Calculated properties

When orthorhombic InVO4 is calculated with r2SCAN+rVV10, the bulk modulus B_0 is 88 GPa. As measured, it has a bulk modulus of 69 GPa (powder, synchrotron X-ray diffraction in a diamond-anvil cell).